First-principles data

We ran BLYP on Ta5C6 (Cmmm) and found that its calculated band gap is 0.00 eV. When RuCo3Ni2Si4 (P2/m) is calculated with DFT-PBEsol, the calculated band gap is 0.00 eV. When SnPb2S2Te (P3m1) is calculated with WC, the calculated band gap is 0.19 eV. We ran DFT-HSE06 on HfGeN2O (Cc) (-1.5% biaxial strain in (001), no Poisson relaxation) and found that its calculated band gap is 4.94 eV. We ran B1WC on NaGaTe2 (P-4m2) and found that its calculated band gap is 1.18 eV. As measured, unstrained SnBr2 (Pnma) has a band gap of 3.5 eV (single crystal, 300 K, optical absorption). When SnBr2 (tin(II) bromide) (Pnma) ([001] axis strained uniaxially by +3%) is calculated with DFT-HSE06, the calculated band gap is 3.11 eV. When AlCr2LaO6 (R3) is calculated with WC (remark: not the ground state), the calculated band gap is 1.13 eV. We ran HSE06+D3(BJ) on PbP (R-3m) and found that its calculated band gap is 0.00 eV.